Simulation summary

Q: What does PET-OMAD-S (machine-learned potential) give for rock-salt potassium bromide in Fm-3m, #225?
A: The atomic volume is 35 Å3/atom.
As measured, KBr (Fm-3m) has a volume of 35.94 Å³/atom (diffraction).

Task: estimate the DFT-PBE result for strontium in Fm-3m, #225.
Answer: atomic volume 57 Å3/atom
When Sr (Fm-3m) is measured, the volume is 56.32 Å³/atom (diffraction).

Q: What does DFT-PBEsol give for Ga3P2As in I-4m2, #119?
A: The atomic volume is 21 Å3/atom.

Q: What does PET-MAD-S 1.6 (machine-learned potential) give for TiCuAl2 in P4/mmm, #123?
A: The atomic volume is 14 Å3/atom.